Q: What does PBEsol give for Ta<sub>4</sub>Fe<sub>2</sub>NiPdSn<sub>4</sub> (space group I-4, no. 82)?
A: The volume is 17.8 Å³/atom.

Q: What does HSE06+D3 give for C7H5N3S6 (space group P-1)?
A: The volume is 14.2 Å³/atom.

Task: estimate the PBEsol result for MgZnGeSiAs<sub>4</sub> (space group I-4, no. 82).
Answer: volume 23.0 Å³/atom

Task: estimate the PBEsol result for MgZn<sub>3</sub>S<sub>3</sub>Se (space group Cm, no. 8).
Answer: volume 20.8 Å³/atom

Task: estimate the PBEsol result for V<sub>2</sub>CrCu (space group P4/mmm, no. 123).
Answer: volume 12.1 Å³/atom

Task: estimate the PBEsol result for PtAg<sub>3</sub> (space group Pm-3m, no. 221) (P = 4 GPa).
Answer: volume 15.7 Å³/atom

Q: What does r²SCAN give for Zr<sub>3</sub>Fe<sub>2</sub>Cu (space group Cmmm, no. 65)?
A: The volume is 16.2 Å³/atom.

Experimentally, unstrained C4H5N3O5 (P-1) has a volume of 9.84 Å³/atom (170 K, diffraction).
Q: What does HSE06+D3 give for C<sub>4</sub>H<sub>5</sub>N<sub>3</sub>O<sub>5</sub> (space group P-1, no. 2) (under biaxial strain of -0.75% in the (001) plane)?
A: The volume is 9.6 Å³/atom.

Q: What does PET-OMAD-S (machine-learned potential) give for MgPt2Al (space group P4/mmm) (-0.5% uniaxial strain along [001])?
A: The volume is 14.8 Å³/atom.

Experimentally, unstrained YSi2 (P6/mmm) has a volume of 17.71 Å³/atom (diffraction).
Q: What does LDA give for ThSi2-type YSi<sub>2</sub> (under biaxial strain of +1% in the (110) plane)?
A: The volume is 18.6 Å³/atom.

Task: estimate the LDA result for CoNi<sub>3</sub>Se<sub>4</sub> (space group P-43m, no. 215) (under biaxial strain of -1% in the (110) plane).
Answer: volume 16.7 Å³/atom

Q: What does r2SCAN+rVV10 give for W<sub>2</sub>CrTe<sub>4</sub>Se<sub>2</sub> (space group P3m1, no. 156) ((0001)-layered antiferromagnetic order)?
A: The volume is 24.8 Å³/atom.

Task: estimate the r²SCAN result for Cd2HgZnSe4 (space group Amm2).
Answer: volume 27.4 Å³/atom

Q: What does rSCAN give for Ag<sub>2</sub>Cd<sub>3</sub>Sn (space group C2/m, no. 12)?
A: The volume is 20.7 Å³/atom.

When unstrained BaIrF6 (R-3) is measured, the volume is 14.38 Å³/atom (293 K, diffraction).
Q: What does r²SCAN give for BaIrF<sub>6</sub> (space group R-3m, no. 166) (-3% uniaxial deformation along [11-20])?
A: The volume is 14.6 Å³/atom.

Task: estimate the PET-MAD-S 1.6 (machine-learned potential) result for Na<sub>8</sub>Ba<sub>2</sub>Bi<sub>3</sub>Sb (space group Pm, no. 6).
Answer: volume 32.5 Å³/atom

Q: What does r²SCAN give for Ca<sub>4</sub>Mg<sub>2</sub>As<sub>2</sub>BiSb (space group Cm, no. 8) (+0.5% uniaxial deformation along [001])?
A: The volume is 28.5 Å³/atom.

Task: estimate the PBEsol result for UFeSn (space group P-62m) (remark: doubtful).
Answer: volume 18.3 Å³/atom

Task: estimate the PBEsol result for Fe<sub>3</sub>Au<sub>8</sub> (space group C2/m, no. 12) (ferromagnetic order).
Answer: volume 15.7 Å³/atom

Q: What does r²SCAN give for Mg<sub>5</sub>Ag<sub>3</sub> (space group Cmmm, no. 65)?
A: The volume is 18.7 Å³/atom.

Task: estimate the MACE-MPA-0 (machine-learned potential) result for SiSn (space group P3m1).
Answer: volume 27.5 Å³/atom

Task: estimate the MS-PBEl result for HfPdAgAl (space group F-43m, no. 216).
Answer: volume 16.8 Å³/atom

Task: estimate the PBEsol result for Pb<sub>5</sub>SSe<sub>2</sub>Te<sub>2</sub> (space group R3m, no. 160).
Answer: volume 29.7 Å³/atom

Task: estimate the PET-OMat-S (machine-learned potential) result for V<sub>2</sub>Au (space group I4/mmm, no. 139).
Answer: volume 14.9 Å³/atom

Q: What does PET-OMAD-S (machine-learned potential) give for La2Pd4GaAl3 (space group P-4m2)?
A: The volume is 19.2 Å³/atom.

Task: estimate the SevenNet-l3i5 (machine-learned potential) result for SrS<sub>3</sub> (space group Aea2, no. 41) (remark: doubtful: it relaxed to a cell whose proportions differ from the given one's by over 8%).
Answer: volume 26.0 Å³/atom

Q: What does PBEsol give for KGaOS (space group Pmm2, no. 25)?
A: The volume is 20.2 Å³/atom.

Task: estimate the r²SCAN result for Li<sub>2</sub>RuO<sub>3</sub> (space group Immm, no. 71).
Answer: volume 8.7 Å³/atom

Q: What does GFN1-xTB (tight binding) give for WMoS<sub>4</sub> (space group Pmmn, no. 59) (remark: doubtful: it relaxed to a cell whose proportions differ from the given one's by over 8%)?
A: The volume is 17.3 Å³/atom.

Task: estimate the PET-MAD-S 1.6 (machine-learned potential) result for CdI<sub>3</sub> (space group C2, no. 5) (under biaxial strain of +1.6% in the (100) plane).
Answer: volume 46.1 Å³/atom

Measurements on CF4 (C2/c) find a volume of 13.28 Å³/atom (diffraction).
Task: estimate the vdW-DF2 result for CF<sub>4</sub> (space group C2/c, no. 15).
Answer: volume 12.4 Å³/atom

Q: What does rev-vdW-DF2 give for NiN4H6O4 (space group C2/m) (at 6 GPa)?
A: The volume is 7.5 Å³/atom.